{"compound": "magnesium platinum silicide Mg₂Pt₃Si", "space_group": "No. 166", "system": "with the lattice vectors of Mg₂Ni₃Si", "method": "DFT (r2SCAN)", "mean density of states in a window of roughly ±0.2 eV centred on EF [states/eV per atom]": 0.245}
{"compound": "zirconium ditelluride", "space_group": "No. 186", "method": "DFT-LDA", "mean density of states in a window of roughly ±0.2 eV centred on EF [states/eV per atom]": 0.334}
{"compound": "Sn₅C₂Ge₃", "space_group": "No. 160", "method": "GAM", "mean density of states in a window of roughly ±0.2 eV centred on EF [states/eV per atom]": 0.147}
{"compound": "MoHf₂Se₃Te₃", "space_group": "No. 156", "method": "rev-vdW-DF2", "mean density of states in a window of roughly ±0.2 eV centred on EF [states/eV per atom]": 0.309}
{"compound": "Zn8AlGa", "space_group": "C2/m", "system": "-1.5% biaxial strain in the (001) plane, other dimensions held", "method": "DFT (r2SCAN)", "mean density of states in a window of roughly ±0.2 eV centred on EF [states/eV per atom]": 0.272, "average in-plane normal stress (+ tensile, − compressive) [GPa]": -3.158}
{"compound": "Hf-Pd compound HfPd₈", "space_group": "No. 139", "system": "+3% uniaxial deformation along [001], cell otherwise fixed", "method": "r²SCAN-L", "mean density of states in a window of roughly ±0.2 eV centred on EF [states/eV per atom]": 0.966}
{"compound": "Zr-Ni-Cd compound ZrNi₂Cd₃", "space_group": "No. 191", "method": "SCAN", "mean density of states in a window of roughly ±0.2 eV centred on EF [states/eV per atom]": 0.759}
{"compound": "Nb-Mo-Ni compound Nb₄Mo₃Ni₂", "space_group": "No. 164", "system": "-2.25% uniaxial deformation along [1-100], cell otherwise fixed", "method": "DFT (PBEsol)", "mean density of states in a window of roughly ±0.2 eV centred on EF [states/eV per atom]": 1.053, "E(ε) − E(0) [meV per atom]": 7.884, "uniaxial stress (tension positive) [GPa]": -7.727}
{"compound": "Ru-Ni-Co-Cu compound Ru₂Ni₄CoCu", "space_group": "No. 21", "method": "hybrid DFT (HSE06)", "mean density of states in a window of roughly ±0.2 eV centred on EF [states/eV per atom]": 0.539}
{"compound": "Co-Ni compound Co₇Ni₃", "space_group": "No. 12", "method": "DFT-LDA", "mean density of states in a window of roughly ±0.2 eV centred on EF [states/eV per atom]": 1.114, "spin polarization near the Fermi level [%]": -68.48, "maximum local spin moment [μB]": 1.606}
{"compound": "GaBSbAs", "space_group": "No. 25", "method": "TPSS", "mean density of states in a window of roughly ±0.2 eV centred on EF [states/eV per atom]": 0.049}
{"compound": "D019 GaFe₃", "system": "spin-parallel state", "method": "DFT-LDA", "mean density of states in a window of roughly ±0.2 eV centred on EF [states/eV per atom]": 1.073, "spin polarization near the Fermi level [%]": 15.55, "maximum local spin moment [μB]": 1.767, "measured": "GaFe3 (Fm-3m): ordered moment 1.7 μB (for Fe)"}